Computed values

Q: What does DFT-HSE06 give for A15 V3Ge?
A: The m_spin(V) is 1.45 μ_B.

In experiments on InTlTe2 (I4/mcm), the volume is 32.38 Å³/atom (diffraction).
Q: What does BLYP give for TlSe-type InTlTe2?
A: The atomic volume is 39.6 Å³/atom.

Q: What does MS2 give for orthorhombic Tl3PS4 (space group Pnma, no. 62)?
A: The ΔEf is -0.42 eV atom⁻¹.

In experiments on Cr23C6 (Fm-3m), the formation enthalpy is -289.9 kJ/mol (298 K, adiabatic oxygen combustion calorimetry).
Q: What does PET-OMATPES (a learned potential that was trained on r2SCAN), at its own relaxed structure and not DFT's give for Cr23C6 (space group Fm-3m)?
A: The ΔEf is -0.09 eV atom⁻¹.

As measured, CrBr3 (R-3) has a saturation moment per atom of 0.75 μB (BiI3 type, saturation magnetization, easy axis c).
Q: What does r2SCAN+rVV10 give for rhombohedral CrBr3?
A: The net magnetization is 0.75 μB/atom.

Experimentally, Si (Fd-3m) has a static permittivity of 11.9 (diamond structure, 298 K).
Task: estimate the HSE06+D3 result for diamond cubic Si (space group Fd-3m).
Answer: εs 11.1

Q: What does G0W0 from HSE06 give for TlInP2Se6 (space group P-1) (on the r2SCAN+rVV10 structure)?
A: The theoretical band gap is 2.65 eV.

As measured, BiPS4 (Ibca) has a = 10.601, b = 11.112, c = 19.661 Å (diffraction, on the paper's own axes).
Task: estimate the rev-vdW-DF2 result for BiPS4 (space group Ibca).
Answer: a 11.023 angstrom, b-axis lattice constant 10.660 angstrom and unit-cell parameter c 19.458 angstrom